Relaxed structures from a DFT study of vanadium (V, which isn't a vacancy) on As's site in As2Te3 (C2/m)

They can include metastable forms and reference structures, such as a clean host or a free molecule. Learned potentials proposed many of the starting structures, and made any amorphous part.

A periodic cell (As19Te30V, charge +2), relaxed in r2SCAN+rVV10 with forces of up to 0.13 eV/Å left:
50
Lattice="-0.8559 0 9.9521 7.3066 -10.0542 0.0239 7.3066 10.0542 0.0239" pbc="T T T"
Te 5.324 -2.003 0.262
Te 5.331 2.008 0.258
Te 5.424 -6.042 0.37
Te 12.729 0.005 0.367
Te 5.432 6.054 0.367
As 2.807 -2.125 1.344
As 2.817 2.13 1.339
As 10.149 0 1.423
As 10.166 -3.944 1.481
As 10.157 3.948 1.483
Te 7.572 0 2.693
Te 7.583 -4.037 2.808
Te 7.573 4.039 2.813
Te 7.697 -8.244 3.165
Te 7.695 8.247 3.172
Te 3.761 -4.04 3.294
Te 3.742 0.002 3.345
Te 3.767 4.045 3.297
Te 10.99 -1.993 3.39
Te 10.987 1.998 3.387
As 8.524 -1.977 4.253
As 8.521 1.977 4.253
As 8.661 -6.009 4.355
As 8.658 6.006 4.36
V 1.708 0.004 4.657
As 5.106 -1.975 5.618
As 5.103 1.98 5.614
As 5.216 -6.055 5.682
As 5.216 6.063 5.678
As 12.533 0.007 5.777
Te 2.523 -1.925 6.412
Te 2.522 1.93 6.412
Te 10.06 -3.982 6.596
Te 10.056 3.988 6.592
Te 10.077 0.006 6.668
Te 6.205 -3.961 7.089
Te 6.152 0.001 7.086
Te 6.207 3.965 7.08
Te 6.26 -8.028 7.217
Te 6.262 8.04 7.209
As 3.581 -4.188 8.587
As 10.893 -1.94 8.603
As 3.465 0 8.617
As 10.89 1.95 8.607
As 3.592 4.196 8.585
Te 8.347 -1.998 9.634
Te 0.98 0.006 9.644
Te 8.344 1.999 9.636
Te 8.362 -5.96 9.661
Te 8.354 5.964 9.66

A periodic cell (As19Te30V, net moment 2 μB), relaxed in r2SCAN+rVV10 with forces of up to 0.20 eV/Å left:
50
Lattice="-0.8559 0 9.9521 7.3066 -10.0542 0.0239 7.3066 10.0542 0.0239" pbc="T T T"
Te 5.361 -1.997 0.296
Te 5.367 2.007 0.298
Te 5.434 -6.003 0.372
Te 12.752 0.004 0.378
Te 5.437 6.014 0.37
As 10.168 -4.023 1.438
As 10.205 0 1.431
As 10.165 4.025 1.442
As 2.842 -1.985 1.46
As 2.847 1.991 1.463
Te 7.554 -4.016 2.733
Te 7.572 0.001 2.671
Te 7.55 4.019 2.735
Te 7.597 -8.15 3.036
Te 7.597 8.157 3.04
Te 3.691 -4.039 3.37
Te 10.999 -1.993 3.386
Te 3.7 0.001 3.362
Te 10.996 1.997 3.386
Te 3.697 4.043 3.369
As 8.529 -1.992 4.213
As 8.527 1.993 4.213
As 8.531 -5.989 4.295
As 8.525 5.992 4.296
V 1.492 0.001 4.683
As 5.13 -1.984 5.605
As 5.127 1.99 5.606
As 5.235 -6.025 5.712
As 12.511 0.006 5.747
As 5.235 6.032 5.711
Te 2.601 -1.963 6.483
Te 2.598 1.97 6.481
Te 10.083 -3.972 6.61
Te 10.082 3.977 6.609
Te 10.072 0.005 6.685
Te 6.209 -3.944 7.113
Te 6.192 0.002 7.066
Te 6.215 3.949 7.107
Te 6.294 -8.056 7.18
Te 6.292 8.067 7.176
As 3.584 -4.101 8.62
As 10.908 -1.974 8.606
As 3.538 0.004 8.583
As 10.906 1.982 8.608
As 3.59 4.105 8.623
Te 8.379 -2.007 9.618
Te 1.035 0.002 9.648
Te 8.378 2.01 9.618
Te 8.379 -5.997 9.672
Te 8.375 6 9.674

A periodic cell (As19Te30V, charge -2, net moment 2 μB), relaxed in r2SCAN+rVV10 with forces of up to 0.13 eV/Å left:
50
Lattice="-0.8559 0 9.9521 7.3066 -10.0542 0.0239 7.3066 10.0542 0.0239" pbc="T T T"
Te 5.34 2.003 0.347
Te 5.409 -6.006 0.372
Te 5.339 -1.997 0.351
Te 12.762 0.005 0.357
Te 5.407 6.013 0.367
As 10.095 -4.061 1.355
As 10.097 4.065 1.362
As 2.803 -1.926 1.544
As 10.248 0.003 1.451
As 2.805 1.929 1.545
Te 7.48 -3.988 2.7
Te 7.571 0.002 2.672
Te 7.476 3.991 2.702
Te 7.535 -8.209 3.043
Te 7.533 8.212 3.041
Te 3.684 0.001 3.302
Te 3.585 -4.024 3.376
Te 10.998 -2.006 3.354
Te 10.997 2.013 3.357
Te 3.59 4.026 3.372
As 8.406 -5.982 4.226
As 8.529 -1.998 4.178
As 8.528 2.002 4.179
As 8.4 5.987 4.227
V 1.464 0 4.777
As 5.26 -1.991 5.71
As 12.526 0.006 5.722
As 5.253 1.996 5.706
As 5.365 -6.003 5.777
As 5.364 6.009 5.774
Te 10.176 -3.984 6.537
Te 2.696 -1.963 6.49
Te 2.691 1.966 6.493
Te 10.175 3.991 6.541
Te 10.082 0.005 6.646
Te 6.338 -8.102 7.171
Te 6.292 -3.918 7.198
Te 6.261 0.007 7.169
Te 6.289 3.924 7.194
Te 6.34 8.113 7.165
As 10.9 -1.986 8.573
As 3.506 0 8.596
As 10.896 1.996 8.571
As 3.582 -4.053 8.662
As 3.581 4.058 8.657
Te 8.334 -6 9.599
Te 8.379 -1.988 9.582
Te 1.004 -0.001 9.629
Te 8.377 1.994 9.581
Te 8.334 6.002 9.603

A periodic cell (As19Te30V, charge -1, net moment 3 μB), relaxed in r2SCAN+rVV10 with forces of up to 0.17 eV/Å left:
50
Lattice="-0.8559 0 9.9521 7.3066 -10.0542 0.0239 7.3066 10.0542 0.0239" pbc="T T T"
Te 5.352 -1.994 0.327
Te 12.77 0.003 0.34
Te 5.353 1.999 0.326
Te 5.414 -5.992 0.355
Te 5.415 5.998 0.353
As 10.126 -4.056 1.379
As 10.25 0.002 1.441
As 10.125 4.061 1.382
As 2.83 -1.929 1.549
As 2.831 1.93 1.549
Te 7.546 -3.99 2.736
Te 7.618 0.002 2.712
Te 7.538 3.993 2.732
Te 7.569 -8.149 3.037
Te 7.567 8.155 3.035
Te 3.696 0 3.325
Te 3.655 -4.027 3.367
Te 11.064 -2.007 3.355
Te 11.057 2.014 3.356
Te 3.662 4.031 3.363
As 8.606 -1.998 4.226
As 8.599 2.001 4.223
As 8.485 -5.984 4.274
As 8.476 5.985 4.271
V 1.454 0.001 4.762
As 5.26 -6.008 5.721
As 5.183 -1.992 5.659
As 12.477 0.007 5.702
As 5.175 1.998 5.655
As 5.254 6.016 5.716
Te 2.637 -1.969 6.488
Te 2.631 1.975 6.489
Te 10.093 -3.982 6.572
Te 10.097 3.99 6.574
Te 10.051 0.004 6.653
Te 6.221 0.005 7.125
Te 6.233 3.938 7.144
Te 6.297 8.077 7.144
Te 6.298 -8.067 7.152
Te 6.235 -3.932 7.151
As 3.559 -4.052 8.645
As 10.9 -1.994 8.576
As 3.502 0.001 8.605
As 10.899 2.002 8.576
As 3.561 4.056 8.643
Te 8.342 -5.999 9.636
Te 8.386 -1.991 9.603
Te 8.386 1.997 9.605
Te 8.34 6.001 9.636
Te 1.006 0 9.652

A periodic cell (As19Te30V, charge +1, net moment 1 μB), relaxed in r2SCAN+rVV10 with forces of up to 0.12 eV/Å left:
50
Lattice="-0.8559 0 9.9521 7.3066 -10.0542 0.0239 7.3066 10.0542 0.0239" pbc="T T T"
Te 5.337 -2.002 0.293
Te 5.342 2.008 0.29
Te 5.449 -6.026 0.387
Te 12.735 0.004 0.385
Te 5.456 6.037 0.384
As 2.808 -2.031 1.409
As 10.169 0.003 1.44
As 2.814 2.039 1.406
As 10.191 -4.001 1.478
As 10.184 4.004 1.48
Te 7.548 -4.01 2.746
Te 7.551 0.002 2.696
Te 7.54 4.016 2.747
Te 7.613 -8.169 3.055
Te 7.608 8.176 3.058
Te 3.734 0.003 3.317
Te 3.689 -4.021 3.351
Te 10.99 -2.005 3.403
Te 10.985 2.013 3.404
Te 3.695 4.026 3.351
As 8.514 -1.99 4.229
As 8.508 1.995 4.228
As 8.535 -5.996 4.286
As 8.529 6 4.287
V 1.587 0.004 4.659
As 5.263 -6.033 5.712
As 5.165 -1.969 5.671
As 5.162 1.975 5.666
As 5.26 6.041 5.705
As 12.542 0.006 5.775
Te 2.613 -1.945 6.455
Te 2.613 1.952 6.455
Te 10.107 -3.988 6.603
Te 10.106 3.995 6.602
Te 10.086 0.005 6.676
Te 6.223 -3.954 7.147
Te 6.207 0.003 7.147
Te 6.222 3.959 7.143
Te 6.301 -8.041 7.205
Te 6.299 8.049 7.199
As 3.592 -4.13 8.611
As 10.91 -1.963 8.615
As 3.517 0.001 8.571
As 10.91 1.974 8.618
As 3.599 4.138 8.608
Te 8.377 -2 9.64
Te 1.01 0.004 9.622
Te 8.376 2.004 9.639
Te 8.368 -5.987 9.669
Te 8.363 5.991 9.669

A periodic cell (As19Te30V, charge +2), relaxed in r2SCAN+rVV10 with forces of up to 0.14 eV/Å left:
50
Lattice="-0.8559 0 9.9521 7.3066 -10.0542 0.0239 7.3066 10.0542 0.0239" pbc="T T T"
Te 5.453 -1.937 0.227
Te 5.453 1.936 0.22
Te 5.385 -6.097 0.367
Te 12.684 0.001 0.437
Te 5.393 6.093 0.362
As 10.132 -3.904 1.362
As 10.124 3.905 1.36
As 3.067 -2.125 1.519
As 10.171 0 1.476
As 3.064 2.13 1.508
Te 7.345 -0.005 2.632
Te 7.389 -4.062 2.679
Te 7.387 4.057 2.677
Te 7.566 -8.047 2.832
Te 7.567 8.044 2.831
Te 3.687 -4.025 3.439
Te 3.689 4.017 3.438
Te 10.811 -2.024 3.467
Te 3.754 -0.003 3.469
Te 10.803 2.02 3.464
As 8.271 2.021 4.149
As 8.278 -2.029 4.15
As 8.48 -6.048 4.317
As 1.273 0 4.303
As 8.476 6.043 4.316
As 5.168 -2.109 5.608
As 5.173 2.104 5.613
As 5.324 -6.067 5.776
As 12.645 0.004 5.774
As 5.323 6.07 5.771
Te 10.135 -4.002 6.635
Te 10.165 0 6.589
Te 10.136 4.004 6.641
Te 2.782 -1.932 6.721
Te 2.783 1.93 6.717
Te 6.294 -4.015 7.165
Te 5.97 -0.005 7.181
Te 6.297 4.018 7.161
Te 6.31 -8.073 7.291
Te 6.314 8.076 7.282
V 3.551 -0.002 8.529
As 3.601 -4.158 8.558
As 10.927 -1.919 8.571
As 10.923 1.923 8.574
As 3.607 4.16 8.55
Te 8.38 -1.973 9.59
Te 1.331 -0.006 9.643
Te 8.377 1.967 9.591
Te 8.422 -6.034 9.681
Te 8.417 6.035 9.682

A periodic cell (As19Te30V, atomic moments summing to 1.8 μB), relaxed in r2SCAN+rVV10 with forces of up to 0.17 eV/Å left:
50
Lattice="-0.8559 0 9.9521 7.3066 -10.0542 0.0239 7.3066 10.0542 0.0239" pbc="T T T"
Te 5.43 -1.952 0.284
Te 5.435 1.952 0.28
Te 5.391 -6.07 0.379
Te 12.681 -0.003 0.438
Te 5.397 6.07 0.376
As 10.166 -3.995 1.417
As 2.935 -1.982 1.44
As 2.94 1.992 1.433
As 10.159 3.99 1.418
As 10.175 -0.002 1.451
Te 7.36 -0.002 2.643
Te 7.419 -4.078 2.69
Te 7.42 4.078 2.698
Te 7.526 -8.038 2.82
Te 7.526 8.037 2.83
Te 3.717 -4.058 3.436
Te 3.718 0.001 3.444
Te 3.713 4.054 3.427
Te 10.842 -2.01 3.462
Te 10.841 2.005 3.454
As 8.325 -2.025 4.148
As 8.325 2.019 4.149
As 8.541 -6.045 4.294
As 1.233 0.002 4.265
As 8.546 6.043 4.301
As 5.213 -2.109 5.616
As 5.226 2.098 5.625
As 5.275 -6.042 5.765
As 12.596 0.004 5.788
As 5.288 6.044 5.767
Te 10.122 -4.005 6.645
Te 10.123 0.001 6.613
Te 2.812 -1.945 6.689
Te 2.819 1.943 6.689
Te 10.113 4.001 6.654
Te 6.085 -0.005 7.128
Te 6.298 -4.016 7.195
Te 6.306 4.013 7.199
Te 6.293 -8.053 7.262
Te 6.296 8.06 7.261
V 3.661 -0.002 8.467
As 3.616 -4.091 8.595
As 10.894 -1.97 8.576
As 10.895 1.971 8.576
As 3.623 4.094 8.585
Te 8.372 -2.007 9.615
Te 8.372 2 9.618
Te 8.405 -6.053 9.656
Te 1.197 -0.003 9.677
Te 8.399 6.054 9.66

A periodic cell (As19Te30V, charge -2, atomic moments summing to 3 μB), relaxed in r2SCAN+rVV10 with forces of up to 0.13 eV/Å left:
50
Lattice="-0.8559 0 9.9521 7.3066 -10.0542 0.0239 7.3066 10.0542 0.0239" pbc="T T T"
Te 5.429 -1.978 0.309
Te 5.431 1.977 0.307
Te 5.381 -6.066 0.385
Te 5.38 6.065 0.386
Te 12.647 0.002 0.49
As 10.157 -4.04 1.434
As 2.915 -1.982 1.394
As 10.092 -0.001 1.426
As 2.919 1.982 1.394
As 10.158 4.04 1.434
Te 7.318 -0.001 2.631
Te 7.399 -4.125 2.687
Te 7.4 4.124 2.69
Te 7.5 -8.031 2.825
Te 7.499 8.031 2.827
Te 3.705 -4.076 3.371
Te 10.798 -2.009 3.432
Te 3.681 -0.001 3.419
Te 10.799 2.008 3.432
Te 3.706 4.076 3.372
As 8.284 -2.029 4.114
As 8.285 2.03 4.115
As 1.198 0 4.241
As 8.534 -6.05 4.289
As 8.534 6.052 4.29
As 5.274 -2.128 5.662
As 5.274 2.122 5.664
As 5.366 -6.097 5.838
As 5.368 6.094 5.839
As 12.658 -0.003 5.868
Te 10.176 -3.982 6.639
Te 2.811 -2.003 6.64
Te 10.171 0 6.604
Te 2.811 2 6.639
Te 10.176 3.981 6.639
Te 6.141 0 7.05
Te 6.324 -4.024 7.249
Te 6.322 4.026 7.249
Te 6.345 -8.075 7.345
Te 6.346 8.073 7.348
V 3.689 -0.001 8.442
As 3.621 -4.055 8.579
As 10.876 -1.981 8.629
As 10.876 1.978 8.629
As 3.621 4.052 8.58
Te 8.388 -6.061 9.613
Te 8.346 -2.004 9.599
Te 1.196 -0.001 9.646
Te 8.346 1.998 9.597
Te 8.388 6.056 9.613

A periodic cell (As19Te30V, charge -2, atomic moments summing to 1.9 μB), relaxed in r2SCAN+rVV10 with forces of up to 0.13 eV/Å left:
50
Lattice="-0.8559 0 9.9521 7.3066 -10.0542 0.0239 7.3066 10.0542 0.0239" pbc="T T T"
Te 5.417 -1.971 0.3
Te 5.418 1.972 0.3
Te 5.374 -6.055 0.387
Te 5.372 6.053 0.388
Te 12.621 0 0.481
As 10.152 -4.047 1.449
As 2.905 -1.973 1.387
As 10.071 -0.002 1.413
As 2.908 1.972 1.391
As 10.153 4.048 1.448
Te 7.402 -4.109 2.695
Te 7.32 -0.003 2.65
Te 7.405 4.106 2.699
Te 7.495 -8.035 2.818
Te 7.495 8.036 2.816
Te 3.699 -4.072 3.363
Te 10.815 -2.003 3.415
Te 3.681 -0.003 3.405
Te 10.818 2.002 3.414
Te 3.702 4.073 3.363
As 8.31 -2.024 4.129
As 8.313 2.023 4.129
As 1.205 0 4.237
As 8.534 -6.053 4.284
As 8.532 6.057 4.285
As 5.31 -2.139 5.688
As 5.304 2.134 5.69
As 5.367 -6.113 5.844
As 5.37 6.107 5.846
As 12.669 -0.006 5.879
Te 10.173 -3.98 6.624
Te 2.835 -2.003 6.624
Te 10.176 0.001 6.596
Te 2.829 2.003 6.628
Te 10.172 3.981 6.622
Te 6.143 0.002 7.069
Te 6.331 -4.043 7.255
Te 6.329 4.043 7.256
Te 6.342 -8.075 7.355
Te 6.346 8.071 7.358
V 3.683 -0.001 8.44
As 3.616 -4.061 8.585
As 10.866 -1.983 8.622
As 10.862 1.981 8.623
As 3.613 4.06 8.589
Te 8.374 -6.058 9.617
Te 8.34 -2.011 9.596
Te 1.18 -0.002 9.635
Te 8.337 2.006 9.595
Te 8.376 6.055 9.613

A periodic cell (As19Te30V, charge -1, atomic moments summing to 2.4 μB), relaxed in r2SCAN+rVV10 with forces of up to 0.15 eV/Å left:
50
Lattice="-0.8559 0 9.9521 7.3066 -10.0542 0.0239 7.3066 10.0542 0.0239" pbc="T T T"
Te 5.423 -1.964 0.311
Te 5.424 1.964 0.31
Te 5.394 -6.068 0.385
Te 12.666 -0.001 0.439
Te 5.394 6.066 0.385
As 10.172 -4.02 1.421
As 2.923 -1.976 1.435
As 10.152 0 1.424
As 2.925 1.976 1.432
As 10.169 4.016 1.419
Te 7.349 -0.001 2.642
Te 7.415 -4.087 2.692
Te 7.412 4.086 2.694
Te 7.514 -8.033 2.823
Te 7.514 8.032 2.825
Te 3.698 -4.067 3.423
Te 10.833 -2.004 3.442
Te 3.702 0 3.442
Te 10.832 2.001 3.442
Te 3.698 4.065 3.421
As 8.323 -2.026 4.139
As 8.322 2.023 4.138
As 8.536 -6.044 4.3
As 1.213 -0.001 4.254
As 8.535 6.041 4.302
As 5.249 -2.098 5.633
As 5.255 2.097 5.637
As 5.286 -6.049 5.783
As 12.608 0 5.812
As 5.29 6.05 5.785
Te 10.123 -3.995 6.638
Te 10.131 -0.001 6.609
Te 10.121 3.994 6.639
Te 2.839 -1.962 6.661
Te 2.841 1.962 6.661
Te 6.111 -0.001 7.132
Te 6.317 -4.015 7.214
Te 6.319 4.014 7.218
Te 6.302 -8.055 7.277
Te 6.304 8.055 7.279
V 3.693 -0.001 8.482
As 3.631 -4.053 8.591
As 10.88 -1.995 8.579
As 10.88 1.994 8.577
As 3.631 4.053 8.589
Te 8.403 -6.064 9.637
Te 8.359 -2.014 9.605
Te 8.357 2.008 9.604
Te 8.401 6.061 9.637
Te 1.192 -0.002 9.677

A periodic cell (As19Te30V, charge +1, atomic moments summing to 1.1 μB), relaxed in r2SCAN+rVV10 with forces of up to 0.14 eV/Å left:
50
Lattice="-0.8559 0 9.9521 7.3066 -10.0542 0.0239 7.3066 10.0542 0.0239" pbc="T T T"
Te 5.437 -1.961 0.268
Te 5.438 1.957 0.265
Te 5.367 -6.077 0.377
Te 5.38 6.078 0.367
Te 12.681 -0.002 0.45
As 10.135 -3.952 1.393
As 10.157 0.001 1.442
As 10.12 3.954 1.387
As 2.986 -2.035 1.474
As 2.982 2.025 1.47
Te 7.34 -0.007 2.614
Te 7.399 -4.072 2.688
Te 7.387 4.065 2.682
Te 7.549 -8.043 2.831
Te 7.547 8.036 2.827
Te 3.686 -4.059 3.424
Te 10.812 -2.003 3.449
Te 3.731 -0.009 3.442
Te 10.802 2.004 3.443
Te 3.702 4.047 3.442
As 8.285 -2.021 4.142
As 8.275 2.013 4.134
As 8.521 -6.042 4.309
As 1.244 -0.005 4.29
As 8.508 6.032 4.303
As 5.203 -2.108 5.642
As 5.19 2.106 5.63
As 5.323 -6.065 5.791
As 12.65 0.004 5.803
As 5.306 6.06 5.778
Te 10.134 -3.987 6.641
Te 10.165 0.002 6.593
Te 10.148 3.981 6.639
Te 2.789 -1.952 6.694
Te 2.783 1.941 6.693
Te 6.056 -0.007 7.149
Te 6.298 -4.018 7.208
Te 6.294 4.013 7.188
Te 6.318 -8.067 7.309
Te 6.31 8.064 7.295
V 3.629 -0.002 8.473
As 3.602 -4.116 8.581
As 10.912 -1.957 8.572
As 10.911 1.954 8.58
As 3.608 4.113 8.583
Te 8.374 -2.009 9.595
Te 8.368 1.992 9.589
Te 8.406 -6.055 9.672
Te 1.248 -0.004 9.679
Te 8.399 6.05 9.661

A periodic cell (As39Te60V, charge -1, atomic moments summing to 2.5 μB), relaxed in r2SCAN+rVV10:
100
Lattice="-14.6132 0 -0.0479 -6.4507 10.0542 -9.9761 -6.4507 -10.0542 -9.9761" pbc="T T T"
Te -14.857 0.006 -19.666
As -17.395 0.017 -18.62
Te -20.013 0.01 -17.165
Te -12.684 -2.004 -17.084
Te -12.689 2.016 -17.086
Te -16.493 -2.002 -16.673
Te -23.767 0.002 -16.683
Te -16.491 2.006 -16.673
As -18.934 -2.001 -15.661
As -18.93 2.024 -15.657
As -11.604 -4.033 -15.607
As -11.566 0.006 -15.561
As -11.619 4.053 -15.616
As -22.417 -2.059 -14.523
As -22.415 2.045 -14.518
As -15.168 -4.04 -14.431
As -15.13 -0.011 -14.383
As -15.16 4.015 -14.429
Te -10.29 -6.04 -13.379
Te -17.59 -4.006 -13.378
Te -10.19 -1.951 -13.361
Te -17.579 0.001 -13.373
Te -10.199 1.966 -13.357
Te -17.586 4.013 -13.381
Te -10.285 6.042 -13.369
Te -21.362 -4.039 -12.951
Te -21.354 4.025 -12.955
Te -14.076 -6.034 -12.911
Te -14.066 -2.019 -12.885
Te -21.447 -0.001 -12.943
Te -14.065 1.998 -12.886
Te -14.073 6.016 -12.909
As -16.667 -2.021 -11.452
V -9.294 0.005 -11.547
As -16.666 1.997 -11.455
As -9.377 -8.045 -11.435
As -16.681 -6.035 -11.45
As -9.328 -4.011 -11.403
As -9.33 4.005 -11.4
As -16.679 6.009 -11.444
As -9.374 8.019 -11.429
Te -11.914 -8.028 -10.356
Te -19.22 -6.039 -10.379
Te -11.892 -3.993 -10.359
Te -19.225 -2.006 -10.388
Te -19.223 2.013 -10.384
Te -11.886 3.998 -10.362
Te -19.218 6.035 -10.374
Te -11.91 8.03 -10.354
Te -11.826 0.002 -10.348
Te -8.421 -1.967 -9.755
Te -8.423 1.968 -9.753
Te -15.714 -8.037 -9.716
Te -8.395 -6.038 -9.708
Te -15.709 -4.019 -9.713
Te -15.711 -0.001 -9.705
Te -15.705 4.014 -9.716
Te -8.385 6.045 -9.697
Te -15.711 8.04 -9.716
As -18.261 -3.989 -8.658
As -18.244 0.009 -8.654
As -18.257 4.007 -8.656
As -18.26 -8.027 -8.626
As -10.93 -6.002 -8.62
As -10.932 -1.972 -8.645
As -10.93 1.991 -8.646
As -10.927 6.026 -8.614
As -18.256 8.049 -8.625
Te -13.542 -6.017 -7.186
Te -6.263 -4.012 -7.169
Te -13.551 -2.009 -7.161
Te -6.26 0.014 -7.152
Te -13.548 2.025 -7.153
Te -13.536 6.032 -7.189
Te -6.246 4.032 -7.149
Te -17.336 -6.021 -6.694
Te -10.014 -4.033 -6.654
Te -17.358 -2.007 -6.722
Te -10.006 -0.001 -6.681
Te -17.343 2.004 -6.721
Te -10.009 4.036 -6.657
Te -17.326 6.024 -6.692
As -12.463 -4.007 -5.66
As -5.186 -1.997 -5.652
As -12.457 0.008 -5.675
As -12.453 4.027 -5.656
As -5.162 2.024 -5.633
As -16.005 -4.019 -4.451
As -16.008 4 -4.455
As -8.705 -2.024 -4.435
As -16.005 -0.013 -4.446
As -8.705 1.999 -4.436
Te -11.14 -2.014 -3.407
Te -3.841 -0.001 -3.401
Te -11.141 2.015 -3.409
Te -14.925 -2.013 -2.937
Te -7.627 -0.01 -2.916
Te -14.931 1.993 -2.937
As -10.225 -0.012 -1.46
Te -12.768 -0.002 -0.376

A periodic cell (As39Te60V, charge +2), relaxed in r2SCAN+rVV10:
100
Lattice="-14.6132 0 -0.0479 -6.4507 10.0542 -9.9761 -6.4507 -10.0542 -9.9761" pbc="T T T"
Te -14.867 0.005 -19.636
As -17.406 0.002 -18.575
Te -12.705 -1.994 -17.102
Te -20.034 0.001 -17.12
Te -12.707 2.005 -17.104
Te -16.501 -2.025 -16.658
Te -23.786 0.005 -16.655
Te -16.508 2.024 -16.653
As -11.658 -4.032 -15.621
As -18.948 -2.016 -15.624
As -11.614 0.008 -15.589
As -18.956 2.019 -15.627
As -11.666 4.045 -15.623
As -22.442 -2.071 -14.502
As -22.465 2.073 -14.515
As -15.099 -4.017 -14.35
As -15.181 -0.002 -14.392
As -15.11 4.008 -14.349
Te -17.573 -4.023 -13.403
Te -17.626 -0.003 -13.376
Te -17.58 4.019 -13.392
Te -10.286 -6.026 -13.34
Te -10.194 -1.927 -13.281
Te -10.207 1.927 -13.279
Te -10.294 6.034 -13.339
Te -21.377 4.044 -12.957
Te -14.06 -6.035 -12.865
Te -21.365 -4.047 -12.948
Te -14.066 -1.98 -12.867
Te -14.073 1.973 -12.866
Te -14.066 6.03 -12.872
Te -21.585 0.004 -12.848
V -9.445 -0.004 -11.451
As -9.371 -8.074 -11.422
As -16.667 -6.036 -11.435
As -9.37 -4.093 -11.433
As -16.675 -2 -11.439
As -16.68 2.007 -11.438
As -9.378 4.092 -11.444
As -16.669 6.031 -11.434
As -9.37 8.07 -11.418
Te -11.919 -8.053 -10.357
Te -19.216 -6.028 -10.354
Te -19.224 -1.999 -10.358
Te -11.759 -0.006 -10.424
Te -19.227 2.009 -10.352
Te -11.92 8.053 -10.356
Te -11.902 -4.01 -10.345
Te -11.91 4.012 -10.347
Te -19.217 6.027 -10.35
Te -8.433 -1.907 -9.828
Te -8.437 1.915 -9.836
Te -15.711 -8.037 -9.701
Te -8.413 -6.031 -9.677
Te -15.709 -4 -9.711
Te -15.699 0.002 -9.712
Te -15.706 4.004 -9.711
Te -8.415 6.033 -9.68
Te -15.71 8.037 -9.703
As -18.254 -3.991 -8.658
As -18.244 -8.044 -8.629
As -10.969 -6.082 -8.63
As -10.868 -2.103 -8.567
As -18.228 0.005 -8.617
As -10.876 2.116 -8.574
As -18.25 4 -8.647
As -10.969 6.087 -8.627
As -18.246 8.046 -8.628
Te -13.586 -6.031 -7.166
Te -6.268 -4.006 -7.171
Te -6.279 0.006 -7.188
Te -6.262 4.015 -7.167
Te -13.58 6.033 -7.164
Te -13.522 -2.006 -7.132
Te -13.521 2.011 -7.131
Te -10.069 -4.016 -6.68
Te -17.358 -2.003 -6.673
Te -17.351 2.009 -6.67
Te -10.066 4.014 -6.688
Te -17.353 -6.036 -6.628
Te -9.975 0.002 -6.609
Te -17.343 6.044 -6.636
As -5.215 -1.999 -5.666
As -5.204 2.005 -5.659
As -12.506 -4.039 -5.621
As -12.426 0.004 -5.605
As -12.496 4.046 -5.618
As -16.015 -3.996 -4.46
As -16.006 3.998 -4.462
As -8.727 -2.001 -4.44
As -15.997 0.001 -4.448
As -8.714 1.989 -4.433
Te -11.158 -2.018 -3.389
Te -3.829 0.003 -3.365
Te -11.15 2.016 -3.392
Te -14.928 -2.001 -2.929
Te -7.636 -0.008 -2.928
Te -14.927 2.004 -2.93
As -10.231 -0.004 -1.462
Te -12.764 0.001 -0.371

A periodic cell (As39Te60V, atomic moments summing to 1.8 μB), relaxed in r2SCAN+rVV10:
100
Lattice="-14.6132 0 -0.0479 -6.4507 10.0542 -9.9761 -6.4507 -10.0542 -9.9761" pbc="T T T"
Te -14.859 0.002 -19.652
As -17.397 0.004 -18.595
Te -12.682 -1.997 -17.091
Te -20.009 0.002 -17.128
Te -12.687 2.002 -17.094
Te -23.763 0.002 -16.658
Te -16.481 -2.008 -16.648
Te -16.479 2.009 -16.647
As -11.627 -4.047 -15.611
As -18.924 -2.016 -15.627
As -11.585 0.005 -15.575
As -18.922 2.023 -15.627
As -11.635 4.056 -15.62
As -22.415 -2.061 -14.506
As -22.417 2.057 -14.506
As -15.156 -4.037 -14.427
As -15.127 -0.004 -14.388
As -15.16 4.031 -14.431
Te -10.278 -6.029 -13.353
Te -17.589 -4.012 -13.381
Te -17.579 -0.002 -13.378
Te -17.59 4.013 -13.38
Te -10.28 6.029 -13.352
Te -10.185 -1.947 -13.309
Te -10.186 1.949 -13.31
Te -14.068 -6.033 -12.908
Te -21.35 -4.043 -12.946
Te -14.058 -2.013 -12.886
Te -21.449 0.002 -12.923
Te -14.06 2.007 -12.887
Te -21.352 4.042 -12.947
Te -14.072 6.027 -12.911
As -16.651 -2.012 -11.456
V -9.305 0 -11.543
As -16.65 2.006 -11.457
As -9.376 -8.052 -11.42
As -16.669 -6.032 -11.448
As -9.339 -4.044 -11.401
As -9.344 4.044 -11.403
As -16.667 6.027 -11.445
As -9.377 8.044 -11.42
Te -19.21 -6.034 -10.36
Te -19.211 -2.004 -10.374
Te -19.209 2.007 -10.37
Te -19.207 6.03 -10.356
Te -11.91 -8.029 -10.34
Te -11.885 -4.006 -10.349
Te -11.822 0 -10.347
Te -11.888 4.006 -10.35
Te -11.91 8.028 -10.337
Te -8.42 -1.943 -9.769
Te -8.42 1.949 -9.768
Te -15.701 -8.039 -9.711
Te -8.391 -6.035 -9.685
Te -15.697 -4.019 -9.71
Te -15.694 0.002 -9.698
Te -15.693 4.021 -9.713
Te -8.392 6.038 -9.685
Te -15.698 8.043 -9.71
As -18.237 -3.99 -8.651
As -18.234 3.995 -8.651
As -18.234 -8.037 -8.631
As -10.928 -6.023 -8.593
As -10.922 -1.98 -8.637
As -18.214 0.003 -8.643
As -10.925 1.987 -8.638
As -10.928 6.028 -8.588
As -18.232 8.042 -8.629
Te -13.539 -6.019 -7.164
Te -6.252 -4.011 -7.164
Te -6.266 0.007 -7.158
Te -6.246 4.017 -7.156
Te -13.538 6.023 -7.164
Te -13.55 -2.011 -7.147
Te -13.548 2.017 -7.144
Te -17.336 -6.025 -6.66
Te -17.339 -2.003 -6.685
Te -10.006 0.002 -6.658
Te -17.334 2.006 -6.682
Te -17.328 6.03 -6.656
Te -10.003 -4.026 -6.642
Te -10.003 4.028 -6.644
As -12.458 0.001 -5.651
As -12.455 -4.007 -5.639
As -5.185 -1.995 -5.648
As -5.175 2.003 -5.638
As -12.453 4.013 -5.636
As -16.002 -4.006 -4.459
As -16 4 -4.459
As -8.71 -2.014 -4.448
As -15.999 -0.004 -4.45
As -8.707 2.007 -4.445
Te -11.145 -2.014 -3.408
Te -3.834 0 -3.386
Te -11.144 2.013 -3.408
Te -14.924 -2.005 -2.933
Te -7.623 -0.003 -2.926
Te -14.923 1.998 -2.933
As -10.216 -0.004 -1.467
Te -12.757 -0.002 -0.373
